| formula | space group | case | lab value | method | result |
|---|---|---|---|---|---|
| Sn2Zn2S3Se | P3m1 | - | - | LDA | volume per atom 25.1 Å^3/atom |
| ordered CuAl0.5Ga0.5O2 | P-3m1, no. 164 | (0001) in-plane biaxial strain of -1% | - | PBE | effective mass of electrons 0.53 m_0 |
| In3GaSe4 | P3m1 | +1.2% uniaxial strain along [1-100] | - | PET-OMat-S+D3(BJ) (machine-learned potential) | E_strained − E_unstrained 0.682 meV/atom; tension-positive uniaxial stress 0.667 GPa |
| BeGeP2 | I-42d, no. 122 | +1.5% [001] uniaxial strain | - | PET-OMat-S (machine-learned potential) | E_strained − E_unstrained 1.554 meV/atom; tension-positive uniaxial stress 1.855 GPa |
| ordered Hf0.5Zr0.5NiSi2 | Pm, no. 6 | (001) in-plane biaxial strain of -3% | - | RPBE | electronic density of states near the Fermi level (within about 0.2 eV) 0.250 states/eV per atom |
| BaNi8P4 | I4/m, no. 87 | - | - | PBE | highest spin moment of any atom 0.000 μB |
| actinium mononitride (AcN) | P63mc, no. 186 | - | - | HSE06 | computed VBM–CBM gap 0.91 eV |
| HfMoTi2O8 | Pmmm, no. 47 | - | - | PBEsol | volume per atom 11.1 Å^3/atom |
| ordered InP0.2As0.8 | Cm, no. 8 | - | - | MACE-MPA-0 (machine-learned potential) | volume per atom 29.0 Å^3/atom |
| Ir3Co5 | Fmm2, no. 42 | (100) in-plane biaxial strain of -1.2% | - | PBEsol | unit-cell parameter a 5.244 Å; cell parameter along the b axis 8.198 Å; c lattice constant 8.747 Å; crystal density 15.39 g cm⁻³; ⟨dNN⟩ 2.497 Å; shortest bond length from Ir to its first coordination sphere 2.481 Å |
| WS2 | P63/mmc | at 3 GPa | WS2 (2H, P63/mmc) at ambient pressure: band gap 1.35 eV | PBE0@PBE | computed VBM–CBM gap 1.90 eV |
| InScAl2O6 | P21/c, no. 14 | (001) in-plane biaxial strain of -1% | - | r2SCAN | computed minimum direct band gap 2.926 eV |